When monoclinic Ir3 O8 W1 in C2/m (-0.75% biaxial strain in the (100) plane) is calculated with DFT (PBEsol), the a-axis length is 9.248 Å, the unit-cell parameter b is 6.224 Å, the lattice parameter c is 4.484 Å, the crystal density is 11.43 g/cm³, the ⟨dNN⟩ is 1.959 Å and the shortest O–neighbor distance in the first coordination shell is 1.947 Å.
When orthorhombic C1 Cr1 N2 W2 in Amm2 is calculated with r2SCAN meta-GGA, the calculated VBM–CBM gap is 0.00 eV.
When orthorhombic B7 P8 Sb1 in Pmm2 is calculated with r2SCAN+D3(BJ), the volume is 16.9 A^3/atom.
We ran PET-OMAD-S (machine-learned potential) on cubic Li1 Pb1 Pd2 in Fm-3m (on the lattice of LiPd2Ge) and found that its elastic tensor component C11 is 252.1 GPa, its elastic tensor component C12 is 281.9 GPa and its elastic tensor component C44 is 70.42 GPa.
We ran DFT-LDA on KMnP in P4/nmm (remark: not the ground state) and found that its D(E) averaged from about 0.2 eV below to about 0.2 eV above EF is 0.815 states/eV per atom, its spin polarization near the Fermi level is -47.87 % and its maximum site-projected spin moment is 1.609 μB. Experimentally, KMnP (P4/nmm) has an ordered moment of 3.96 μB (powder, for Mn, 12 K, neutron diffraction).
When cubic Al4 Fe1 Hg1 Se8 in F-43m (+2.25% biaxial strain in the (001) plane) is calculated with r2SCAN meta-GGA, the maximum site-projected spin moment is 3.435 μB.
We ran r2SCAN meta-GGA on tetragonal O6 Ti1 W1 Yb1 in P4mm and found that its D(E) averaged from about 0.2 eV below to about 0.2 eV above EF is 0.673 states/eV per atom.
We ran PET-OMAD-S (machine-learned potential) on tetragonal perovskite BaTiO3 (at 8 GPa) and found that its softest optical mode frequency at q = 0 (negative if unstable) is -38.45 cm^-1.